DFT results

α-chromium metal | PBEsol | cell volume per atom 11 Å³/atom [lab value: volume = 11.99 Å³/atom (diffraction)]
Ba₃Cu₂As₄ (space group C2/m, no. 12) | PBE | cell volume per atom 28 Å³/atom
Bi₂FeAlO₆ (space group P4/mmm, no. 123) | PBE | cell volume per atom 11 Å³/atom
WMoSeSTe₂ (space group P3m1, no. 156), uniaxial strain ε = -0.8% along [11-20] | rev-vdW-DF2 | cell volume per atom 22 Å³/atom